First-principles data

mTASK gives Co4Ni3Pt3Cu2 (space group I4/mmm, tetragonal) a net spin moment of 0.97 μB/atom. PET-OMat-S+D3(BJ) (machine-learned potential) predicts that 1T-tin diselenide (+3% [11-20] uniaxial strain) (remark: doubtful: it relaxed to a cell whose proportions differ from the given one's by over 8%) has an average volume per atom of 25.4 A^3/atom. In the lab, unstrained SnSe2 (P-3m1) shows a volume of 25.73 Å³/atom (diffraction). hybrid DFT (HSE06) gives CaPN (space group P2_1/m, monoclinic) a bulk modulus B0 of 78 GPa. DFT (PBEsol) predicts that Ni2In3 (space group P-3m1, trigonal) has a ρ × λ parallel to the c axis of 18.73 10⁻¹⁶ Ω m². DFT (r2SCAN) gives PbCd3Te4 (space group Cm, monoclinic) a direction-averaged hole mass mh (harmonic mean) of 0.575 m₀. HSE12 gives Li3Ta2BiO9 (space group P-3m1, trigonal) a computed energy band gap of 4.00 eV. DFT (PBEsol) gives Al7P5As2 (space group R3m, rhombohedral) a direction-averaged n(0) of 2.937 and a birefringence (ne − no) of -0.002. DFT (r2SCAN) gives rock-salt gallium arsenide an average volume per atom of 18.9 A^3/atom. Experiment gives GaAs (F-43m) a volume of 22.59 Å³/atom (diffraction). MACE-MPA-0 (machine-learned potential) predicts that Sr4PbS5 (space group I4/m, tetragonal) has an average volume per atom of 27.6 A^3/atom. DFT (r2SCAN) predicts that Na2Ga2OSe3 (space group C2) (+1% uniaxial strain along [010], other dimensions held) has a low-frequency dielectric constant of 10.5. DFT (LDA) gives Y6MoO12 (space group R-3, rhombohedral) ([11-20]–[1-100] shear strain: +3%) a computed energy band gap of 2.28 eV. AM05 predicts that MgZr3Zn2NiAl2 (space group Amm2, orthorhombic) has a density of electronic states g(E) within roughly 0.2 eV on either side of the Fermi level of 0.355 states/eV per atom. r²SCAN+D3(BJ) gives ZrTaSnS6 (space group P3m1, trigonal) (external pressure of 2 GPa) (remark: without LO-TO splitting) a highest-frequency Γ mode without LO–TO splitting of 386 1/cm. DFT (r2SCAN) gives Ca6Mg2C (space group Fm-3m, cubic) a G_VRH of 13.01 GPa, a Young's modulus (Voigt–Reuss–Hill average) of 33.28 GPa, an elastic modulus C11 of 34.74 GPa, an elastic modulus C12 of 20.29 GPa, an elastic modulus C44 of 19.27 GPa and a νH of 0.279. DFT (r2SCAN) gives Ta4Au (space group I4/m) (+1% biaxial strain in the (110) plane) a c lattice constant of 3.526 Å, a density of 16.98 g/cm³, a mean nearest-neighbour (NN) spacing of 2.836 Å, a min. Au–1NN distance of 2.895 Å, a longest Au–neighbour distance in the first coordination sphere of 3.526 Å and a perpendicular strain ε⊥ along the (110) normal of -1.116 %. DFT (r2SCAN) gives Zr2AgIn (space group Pmm2, orthorhombic) a ΔHf of -0.19 eV atom⁻¹.